CFN (I4mm), 4 GPa; HSE06+D3 (remark: without LO-TO splitting); highest optical phonon frequency at Γ: 2470 cm^-1
BrCl₃Cs₂Sn (I4mm); r2SCAN+D3(BJ); formation enthalpy: -1.82 eV atom⁻¹
ordered Mg₀.₅Hg₀.₂₅Zn₀.₂₅S (I4̄2m); WC (remark: doubtful: it includes the strain energy of another functional's geometry); formation enthalpy: -0.97 eV atom⁻¹
lithium aluminum disulfide (I4̄2d); r2SCAN; Debye characteristic temperature from elastic data: 420.9 K
Bi₅Ga (C2/c), 6 GPa; HSE06+D3(BJ); density of states within about 0.4 eV of the Fermi energy: 0.426 states/eV per atom
CoSe₅Ta (Cmcm), keeping the TaCoTe₅ lattice; r2SCAN+rVV10 (remark: doubtful: the cells may be in different spin or electronic states, so their differences needn't come from the stated change); mean nearest-neighbour distance: 2.522 Å; average first-shell bond length around the Se site: 2.507 Å
Al₃B₅N₅Sb₃ (P3m1); rev-vdW-DF2; formation enthalpy: 0.13 eV atom⁻¹
Co2Pt2Cu3 (C2/m), +1.5% biaxial strain in the (001) plane; EAM (force field); ΔE vs. the undeformed cell: 4.181 meV per atom; mean in-plane stress (negative in compression): 3.645 GPa
B₄CCl₆O (R3m), +3% [112̄0]/[0001] shear strain; HSE06+D3 (remark: doubtful: two programs disagree under rVV10); effective mass of electrons: 2.64 m_e
C₈H₆Cl₄ (P1̄), keeping the C₈H₆Br₄ lattice; PBE0; theoretical minimum direct band gap: 5.242 eV
ordered Hg₀.₂Zn₀.₈S₀.₆Se₀.₄ (I4̄m2); r2SCAN; effective mass of electrons: 0.14 m_e
ordered AuAl₀.₅In₀.₅O₂ (R3̄m), keeping the Au₂AlGaO₄ lattice; HISS; theoretical band-gap energy: 1.80 eV
Hf₃Sb₄ (I4/mmm); PET-OMAD-S (machine-learned potential); c44: 62.71 GPa; Hill-averaged Poisson ratio: 0.234; polycrystalline longitudinal elastic wave velocity vl: 3.849 km s⁻¹; shear sound speed (polycrystalline): 2.267 km s⁻¹; Debye characteristic temperature from elastic data: 265.9 K
1T-Li₂NiO₂, ↑↑↓ spin order; LDA; largest single-site spin moment (m_max): 1.453 Bohr magnetons; ΔE with respect to the FM-start solution: 44.71 meV per Ni atom
Bi₂CuLiO₂S₂ (P4̄m2); rev-vdW-DF2; Debye characteristic temperature from elastic data: 300.5 K
Li2EuGeS4 (I-42m), +1.5% biaxial strain in the (100) plane; PBEsol; cell parameter along the c axis: 7.560 Å; theoretical density: 3.805 g/cm3; mean nearest-neighbour distance: 2.376 Å; minimum distance from S to its nearest neighbors: 2.229 Å; distance from S to its farthest first-shell neighbor: 2.448 Å; lattice strain perpendicular to the (100) planes: -0.901 % [experiment: unstrained Li2EuGeS4 (tetragonal, I-42m): density 3.694 g/cm³ (173 K, calculated from X-ray cell); unstrained Li2EuGeS4 (I-42m): a = 6.545, c = 7.696 Å]